Calculations on Bi substituting for Si (site 1 of 2) in ZrHfSi$_{2}$O$_{8}$ (I$\bar{4}$m2) (1 in 6) with RPBE (remark: doubtful: it includes the strain energy of another functional's geometry) yield a substitutional energy of 9.0 eV.

With PET-OMat-S (machine-learned potential), we obtain for an In$_{2}$PtSr(001) slab (Cmcm) (4.0 Å film) a surface energy γ of 0.8 J m⁻².

Calculations on Al$_{3}$YF$_{12}$ (Im$\bar{3}$m) with DFT-r2SCAN yield a mass density of 2.992 g/cm3, a ⟨d$_{NN}$⟩ of 1.808 Å, an a-axis length of 7.615 Å, a mean interatomic distance between yttrium and its 6 nearest neighbouring atoms of 2.096 Å and a mean interatomic distance between aluminum and its 6 nearest neighbouring atoms of 1.840 Å.

With DFT-PBEsol, we obtain for an Al$_{4}$Co$_{3}$(001) slab (C2/m) (4.5 Å film) a WF of 4.3 eV.

Calculations on an orthorhombic barium dibromide(001) slab (Pnma) (9.9 Å film) with PBE0@PBE yield a valence band maximum below the vacuum level of 7.8 eV.

With DFT-r2SCAN, we obtain for Ta2TiVO8 (Cm) (remark: doubtful: it includes the strain energy of another functional's geometry) an E$_{f}$ of -3.0 eV/atom.

With DFT-PBEsol, we obtain for cubic SrTiO3 (Pm-3m) a volume of 12 Å3/atom. Measurements on SrTiO3 (Pm-3m) find a volume of 11.91 Å³/atom (diffraction).

With BKS (force field), we obtain for alpha-cristobalite SiO2 (P41212) a volume of 13 Å3/atom. Measurements on SiO2 (P41212) find a volume of 14.35 Å³/atom (diffraction).

Calculations on Ag$_{3}$SbO$_{4}$ (P$\bar{4}$3n) with DFT-r2SCAN yield a volume of 15 Å3/atom.

With PET-OMat-S (machine-learned potential), we obtain for a PdPtGe$_{2}$(010) slab (Pmc2$_{1}$) (12.3 Å film) a surface energy γ of 1.3 J m⁻².

With MACE-MPA-0 (machine-learned potential), we obtain for rock-salt lead monotelluride a max. Γ phonon freq. (computed cell) of 67.22 cm⁻¹.

With DFT-PBE, we obtain for Ge$_{7}$C (P$\bar{4}$3m) an E$_{f}$ of 0.3 eV/atom.

Calculations on tetragonal rubidium tantalum niobium oxide Rb₂TaNbO₆ (I4mm) with SCAN (remark: doubtful: it includes the strain energy of another functional's geometry) yield an E$_{f}$ of -2.7 eV/atom.

Calculations on ReFe3 (P63/mmc) with DFT-PBE yield a volume of 11 Å3/atom.

With DFT-PBE, we obtain for cubic double perovskite barium magnesium tungstate a volume of 14 Å3/atom. Experimentally, it has a volume of 13.35 Å³/atom (diffraction).

Calculations on a 2D sheet of diarsenic triselenide with DFT-PBE yield a valence band maximum below the vacuum level of 5.5 eV.